Calculated properties

Formula	Symmetry	Case	Method	Remark	Formation energy [eV per atom]	experimental value
Co1 Fe2 Sn3 V3	P$\bar{6}$2c, #190	-	GGA-PBE	-	0.08	-
Nb3 O8 Ta1	Cmmm, #65	-	r²SCAN	-	-2.78	-
Ga3Sb2As	I-4m2	-	rSCAN	-	-0.29	-
Ga1 In2 Sn1 Ti12	P$\bar{6}$m2, #187	-	GGA-PBEsol	-	-0.26	-
Hf1 N4 Ti3	Pm$\bar{3}$m, #221	-	vdW-DF-C09	-	-2.25	-
Ge1 Pt1 W1	P$\bar{6}$2m, #189	-	SevenNet-0 (machine-learned potential)	-	0.01	-
CsLiTa2O6	Pmm2	-	GGA-PBE	doubtful: it includes the strain energy of another functional's geometry	-2.60	-
YAlO3	P3m1	-	PBE+D3(BJ)	-	-3.09	YAlO3 (perovskite, Pnma): formation enthalpy = -1813.4 kJ/mol, or -3.7589 eV/atom (298 K)
ScGeSbSe4	Cmme	-	GGA-PBE	-	-0.64	-
Cd2 Cl1 F1 O1	Cmme, #67	-	GGA-PBE	-	-1.34	-
rock-salt InSe	-	-	PET-OMat-S (machine-learned potential)	doubtful: it includes the strain energy of another functional's geometry	-0.43	InSe (R3m): formation enthalpy = -0.611 eV per atom (at 298 K)
Al1 Mo3 Nb3 Pt1	Pmm2, #25	-	PET-OMat-S (machine-learned potential)	-	-0.26	-
Ge3 Pt7 Si5 Zr1	Pm, #6	-	GGA-PBEsol	-	-0.61	-
Ba1 Ca1 O6 Ti2	R3m, #160	-	r²SCAN	-	-3.38	-
Ga1 In2 P1 Sb2	P3m1, #156	-	PW91	-	-0.15	-
O4 Ta1 Y1	P$\bar{4}$m2, #115	-	RPBE	doubtful: it includes the strain energy of another functional's geometry	-2.81	O4 Ta1 Y1 (M' monoclinic, P2/c): formation enthalpy = -2067 kJ/mol, or -3.571 eV/atom (powder, 298 K, oxide melt solution calorimetry with literature oxide enthalpies)
Mo3 Re1 S5 Se3	P3m1, #156	-	r2SCAN+D3(BJ)-ATM	-	-0.78	-
NiRhAl2	P4/mmm	-	PW91	-	-0.86	-
Ga2PSb	P-4m2	P-4m2 order with 33% unlike pairs	WC	doubtful: it includes the strain energy of another functional's geometry	-0.20	-
Ag1 S1 Sb1 Se1	R3m, #160	-	MACE-MPA-0 (machine-learned potential)	-	-0.07	-
In1 O2 Se2 V1	P$\bar{6}$m2, #187	-	PBE+D3(BJ)	-	-0.88	-
Ge1 In1 Sb3 Sn1 Te8	Pm, #6	-	PET-OMat-S (machine-learned potential)	-	-0.06	-
As1 Ga7 Sb6	R3m, #160	-	GGA-PBE	-	-0.18	-
Ge1 O8 Si1 Sn2	Pmmm, #47	-	rSCAN	doubtful: it includes the strain energy of another functional's geometry	-1.98	-
LiNbO3-type ZnSnO3	R3c	-	GGA-PBEsol	-	-1.63	-
TaP	P-6m2	-	SCAN	-	-0.94	-
chalcopyrite CuGaS2	I-42d	-	PET-OMAD-S (machine-learned potential)	-	-0.62	-
Ni3 Pd1 Si4	Pm, #6	-	GGA-PBEsol	-	-0.58	-
Li2TaNbO6	P4/mmm	-	SevenNet-0 (machine-learned potential)	-	-2.47	-
N2 Nb1 V1	P6$_{3}$/mmc, #194	-	vdW-DF2	doubtful: it includes the strain energy of another functional's geometry	-1.15	-
O4 Si1 Sn1	Pnc2, #30	-	GGA-PBE	-	-2.00	-
Mo4 S1 Se5 Te2	P3m1, #156	P3m1 ordering, 12% unlike pairs	SevenNet-0 (machine-learned potential)	doubtful: it includes the strain energy of another functional's geometry	-0.60	-